| crystal | space group | measured | theory | mean atomic volume [Å³ per atom] |
|---|---|---|---|---|
| P2 Zr1 | Pnma, #62 | volume 16.69 Å³/atom (diffraction) | SevenNet-l3i5 (machine-learned potential) | 17 |
| Cd1 I3 Mg2 P1 | P4/mmm, #123 | - | DFT (PBE) | 29 |
| Al1 In1 O1 S2 | C2, #5 | - | DFT (PBEsol) | 16 |
| Cu1 Ni1 Sn8 | C222, #21 | - | PET-OMat-S (machine-learned potential) | 24 |